Calculated properties

compound & space group & functional & remark & result & lab value \\
\hline
cubic Mg3Al2Si3O12 & #230 & r2SCAN+rVV10 & the highest polar mode's & zone-center transverse-optic mode frequency ωTO 982 cm⁻¹ & - \\
CrBr3 & R-3 & revPBE+D3 & D3 may have made this false & mean atomic volume 25 Å3/atom & volume 25.74 Å³/atom (diffraction) \\